Simulation summary

| Compound | Space group | Case | Functional | Remark | Result | experiment |
|---|---|---|---|---|---|---|
| intermetallic Au8Al | C2/m | - | v2-sregTM | - | DOS within ~0.4 eV of EF 0.303 states/eV per atom | - |
| LiC2HO2 | P-1 | (010) surface, slab thickness = 4.7 Å | hybrid DFT (HSE06) | - | theoretical VBM–CBM gap 4.57 eV | - |
| rubidium platinum arsenide (Rb4PtAs2) | R-3m | substitutional Sn impurity at the As site (Sn_As), 1 out of 8 | DFT (r2SCAN) | - | substitution energy E_sub 1.14 eV | - |
| AgSbS2 (silver antimony disulfide) | P2/c | (001) surface, slab thickness = 16.2 Å | DFT (PBEsol) | - | surface energy 0.27 J/m² | - |
| Ta2WTeS5 | Cm | - | SG4 | doubtful: it includes the strain energy of another functional's geometry | mixing enthalpy with respect to C2/m Ta2WTe6 and C2/m Ta2WS6 -15.16 meV per atom | - |
| intermetallic Co8Fe3Ru3Ni2 | Fmm2 | - | hybrid DFT (HSE06) | - | DOS within ~0.4 eV of EF 0.378 states/eV per atom; spin polarisation of the electronic states near the Fermi level -32.81 %; maximum local spin moment 3.202 Bohr magnetons | - |
| intermetallic Sr2MgGa3Sn4 | P-4m2 | neutral antisite Mg on the Sr sublattice (Mg_Sr), 30-atom simulation cell, with respect to the elemental phases | hybrid DFT (HSE06) | doubtful: it includes the strain energy of another functional's geometry | energy of formation 2.29 eV | - |
| pyroxene-type iron metagermanate | - | (110) surface, slab thickness = 13.0 Å | DFT (r2SCAN) | doubtful | surface energy 0.81 J/m² | - |
| 2H-tungsten(IV) sulfide | P63/mmc | - | DD-RSH-CAM | - | theoretical largest gap near EF 1.615 eV; theoretical energy of the lowest unoccupied state relative to the highest occupied state 1.615 eV | band gap = 1.4 eV (bulk, indirect) |
| Si8CGe7 | Cm | Sb substituting for Si (site 6 of 6), 1 in 24 | DFT (PBEsol) | - | DOS within ~0.4 eV of EF 0.133 states/eV per atom | - |
| H6AsNO4 | I-42d | substitutional C impurity at the N site (C_N), 1 out of 4 | r²SCAN+D3(BJ)-ATM | doubtful: the cell's symmetry or starting geometry may have kept it from a lower structure | substitution energy E_sub 4.47 eV | - |
| TiS3 (titanium trisulphide) | P21/m | substitutional Ni impurity at the S site (Ni_S) (site 2 of 3), 8.33% Ni doping | hybrid DFT (HSE06) | - | theoretical largest gap near EF 0.658 eV; theoretical energy of the lowest unoccupied state relative to the highest occupied state 0.658 eV | undoped TiS3 (P21/m): band gap = 0.9 eV (77 K, photocurrent spectroscopy) |
| Te | Pm-3m | In substituting for Te, 1 in 64 | rev-vdW-DF2 | - | DOS within ~0.4 eV of EF 0.571 states/eV per atom | - |
| BiSb5Se6Te3 | Cm | - | rVV10 | - | heat of formation -0.20 eV atom⁻¹ | - |
| Cu6Zn6In | C2/m | neutral Zn vacancy (site 1 of 3), 26-atom cell, from the pure elements | MACE-MPA-0 (machine-learned potential) | - | energy of formation 0.56 eV | - |
| hafnium tin oxide (HfSn3O8) | Cm | neutral Sn vacancy (V_Sn) (site 3 of 3), supercell of 36 atoms | DFT (PBEsol) | - | theoretical energy of the lowest unoccupied state relative to the highest occupied state 0.000 eV | - |